Simulation summary

formula; space group; theory; remark; calculated energy gap [eV]; expt.
Gd4AsSe3; R-3m; HSE06; -; 0.0; -
CuZn3InS5; P1; HSE06; -; 2.2; -
SmAgAs2; Pnma; r2SCAN; 4f levels left out; 0.0; -
strontium borophosphate; P3121; HSE06; -; 7.4; -
Dion–Jacobson layered perovskite CsLaNb2O7; -; DD-RSH-CAM with spin-orbit coupling; -; 4.4; -
Ti3W13; R-3m; r2SCAN; -; 0.0; -
magnesium tetraboride; Pnma; HSE06+D3; -; 0.7; -
CaNi2GeAs; I4mm; r2SCAN; -; 0.0; -
half-Heusler NbRuSb; F-43m; HSE06; -; 1.0; -
Zn5SeS4; I-4m2; HSE06; -; 3.1; -
CaMg3GeN4; I41/a; HSE06; -; 3.4; -
Mg2ZrSn; P4/mmm; r2SCAN; -; 0.0; -
Sr3Si4; C2/c; r2SCAN; -; 0.0; -
Y3Pd2Au3; P-62m; r2SCAN; -; 0.0; -
sodium pentafluorotellurate(IV); Pnma; HSE06; -; 6.9; -
chalcopyrite silver gallium telluride; -; evGW0; -; 1.4; band gap 1.32 eV